compound; space group; case; functional; remark; result; measured
Ga2AsSb; Pmn2_1, #31; -; PBEsol; -; "wavenumber of the lowest-lying optical phonon at the Brillouin zone centre (negative if imaginary) 50.04 cm^-1; lattice thermal conductivity (κxx + κyy + κzz)/3 at 300 K 16.92 W m⁻¹ K⁻¹; orientation-averaged phonon thermal conductivity at 300 K for isotopically pure material 17.17 W m⁻¹ K⁻¹"; -
WNbMoAl; P4mm, #99; fixed TiNbMoAl cell; r2SCAN; doubtful; ħω_p,c 3.786 eV; -
HgCd2ZnTe4; I-4; -; r2SCAN; -; hole effective mass (harmonic mean over directions) 0.165 m_e; -
In2PbBr2I2; C2/m, #12; ε_biax = +0.8% in the (100) plane; PBEsol; -; "strain energy 0.401 meV/atom; avg. in-plane stress (+ = tension) 0.217 GPa"; -
CdZnHg2STe3; Amm2, #38; -; r2SCAN; -; "highest Γ-point phonon frequency of the simulation cell 228.5 cm^-1; ΔE_mix vs. Amm2 CdHg3STe3 and Amm2 CdZn3STe3 2.569 meV/atom"; -
BaPtSe6; P-1, #2; -; HSE06; -; calculated electronic band gap 1.20 eV; -
Sc3AgZn3Si2; P-62m, #189; -; PBEsol; -; average volume per atom 16.5 A^3/atom; -
NiSnP; F-43m; -; LDA; -; wavenumber of the lowest-lying optical phonon at the Brillouin zone centre (negative if imaginary) 147.8 cm^-1; -
Ba3W2O9; R-3m, #166; -; PBEsol+D3(BJ); -; average volume per atom 13.5 A^3/atom; Ba3W2O9 (R-3c): volume 14.77 Å³/atom (diffraction)
LiScSnPbO6; R3, #146; -; r2SCAN; -; "relative permittivity εr (electronic contribution, averaged over directions) 4.780; n_avg (long-wavelength limit, mean over directions) 2.186; Δn (ne − no) 0.029"; -
Ag2ZnPbTe4; I-42m, #121; -; SevenNet-l3i5 (machine-learned potential); -; "shear modulus (VRH average) 6.75 GPa; E_Hill 18.84 GPa; C11 35.25 GPa; C12 25.72 GPa; C13 28.16 GPa; C33 39.55 GPa"; -
B4PAs2Sb; R3m, #160; ε_biax = -0.5% in the (11-20) plane; r²SCANh; -; calculated electronic band gap 1.10 eV; -